First-principles data

Formula  Space group  Case  Method  Result  experimental value
MgCdZn2Se4 (magnesium cadmium zinc selenide)  #25  -  GLLB-SC  electron effective mass 0.14 electron masses  -
Y2ZnMg  P4/mmm  -  HSE06  density of states within about 0.4 eV of the Fermi level 0.694 states/eV per atom  -
NbSe2 (niobium selenide)  #166  -  rev-vdW-DF2  volume 22.1 Å³ per atom  NbSe2 (P-6m2): volume = 22.24 Å³/atom (diffraction)
intermetallic Pt4CoNi  #123  1/1 superlattice  SevenNet-l3i5 (machine-learned potential)  shear modulus (Hill average) 84.58 GPa; Young's modulus (Hill average) 224.6 GPa; Poisson's ratio (Hill average) 0.328; longitudinal speed of sound in a polycrystal 4.280 km/s; transverse speed of sound in a polycrystal 2.167 km/s; elastic Debye temperature 301.5 K  -